Within HSE06 hybrid DFT, Rb3BiO4 in R3c is found to have a computed least direct gap of 3.28 eV.

In experiments on KAg2PS4 (I-42m), the volume is 22.56 Å³/atom (diffraction). Within r2SCAN+rVV10, KAg2PS4 in I-42m is found to have a volume of 22.1 Å³ per atom.

LaNb2Ge2 in I4/mmm was studied in GGA-PBEsol, where its volume equals 20.2 Å³ per atom.

Within phonons alone in PBEsol, with the spins held in order, at 300 K, FePd5 in Cmmm is found to have a phonon-limited resistivity at 300 K of 5.18 μΩ cm and a phonon-limited mean free path of electrons at 300 K of 36.8 nm.

BaAu2GeSe4 in I222 was studied in HSE06 hybrid DFT, where its complexity factor of the electrons in HSE06 equals 1, its electron mass in HSE06, in the lightest direction equals 0.37 mₑ, its electron mass in HSE06, in the heaviest direction equals 0.55 mₑ, its least vertical distance from the electrons' band to the next, near its edge, in HSE06 equals 1.47 eV, its assured complexity factor of the electrons in HSE06 equals 1 and its assured density-of-states mass of the electrons in HSE06 equals 0.44 mₑ.

Within linear response in r2SCAN, NaCl-type yttrium monosulphide is found to have an electron-phonon coupling λ in r2SCAN of 0.71.

Within r2SCAN+rVV10, a (102)-oriented LiZn2InTe4 surface in I-42m is found to have an ionization potential of 5.49 eV.

Within HSE06, of the electrons alone, at long wavelengths, Y3AlO6 in Cmc21 is found to have a birefringence of 0.019 and a refractive index of 1.876.

a (100)-oriented Y5Si2Sb2 surface in Cmce was studied in r2SCAN meta-GGA, where its surface energy equals 0.71 J/m².

The (131) surface of ScTi5N6 in C2/m was studied in r2SCAN meta-GGA, where its surface energy equals 1.47 J/m².

Within r2SCAN meta-GGA, Zr2TiN2 in Immm is found to have a bulk modulus of 195 GPa.

Within r2SCAN meta-GGA, CuAlTeSe in Cc is found to have an energy of formation of -0.57 eV per atom.

Within r2SCAN meta-GGA, Fe14CoSi in Cmmm is found to have a net moment of 2.38 μB per atom.

SrCaYRuO6 in Pc was studied in r2SCAN meta-GGA, where its free path beyond which half of the heat is carried at 300 K by the Boltzmann equation in r2SCAN equals 30.3 nm and its share of the heat-carrying phonons' scattering that is by four-phonon collisions at 300 K by the Boltzmann equation in r2SCAN equals 12.0 %.

Mn7Co in Im-3m was studied in r2SCAN+DMFT at 600 K with a fixed double counting, where its resistivity's change with a tenth of the assumed scattering rate equals 4 %, its paramagnet's power factor at 600 K by DMFT equals 0.3 μW/(cm K²) and its paramagnet's electronic thermal conductivity at 600 K by DMFT equals 11.8 W/(m K).

Within r2SCAN+rVV10, ordered CdTe0.5Se0.5 in P-4m2 is found to have a lattice thermal conductivity along a at 300 K by the Boltzmann equation in r2SCAN of 3.57 W/(m K), a lattice thermal conductivity along b at 300 K by the Boltzmann equation in r2SCAN of 3.57 W/(m K), a lattice thermal conductivity along c at 300 K by the Boltzmann equation in r2SCAN of 3.38 W/(m K), a free path beyond which half of the heat is carried at 300 K by the Boltzmann equation in r2SCAN of 69.2 nm, a mean lattice thermal conductivity with one isotope of each element at 300 K by the Boltzmann equation in r2SCAN of 3.54 W/(m K) and a share of the heat-carrying phonons' scattering that is by four-phonon collisions at 300 K by the Boltzmann equation in r2SCAN of 30.9 %.

Ba2NiZn in R3m was studied in r2SCAN+rVV10, where its net moment equals 0.00 μB per atom.

Within r2SCAN meta-GGA, Mg3Fe3(PO4)4 in P1 is found to have a shear modulus of 35 GPa and a Young's modulus of 91 GPa.

Ti3NiZn2 in P4mm was studied in r2SCAN meta-GGA (remark: the magnetic order is undecided), where its net moment equals 0.00 μB per atom.

Within r2SCAN+rVV10, gold(III) phosphate in C2/c is found to have a net moment of 0.00 μB per atom.

Within r2SCAN with the coupling to phonons, Sc3ZrN3 in I-43m is found to have a Sommerfeld coefficient γ in r2SCAN, with any correction for spin-orbit coupling of 6.38 mJ/(mol K²).

Within r2SCAN+rVV10, LiMg2GaSe4 in I-42m is found to have a density of 3.72 g/cm³, an energy above competing phases of 20 meV/atom and a cohesive energy of 3.62 eV/atom.

Li2Pd3B in P4332 was studied in r2SCAN meta-GGA, where its width of the hyperbolic range of photon energy equals 0.00 eV, its chroma C* equals 1, its lightness L* equals 79, its redness a* equals -1, its yellowness b* equals -1 and its least plasma energy over polarisations equals 2.82 eV.

Cd5Al2Te8 in I-4m2 was studied in r2SCAN+rVV10, where its bulk modulus equals 36 GPa.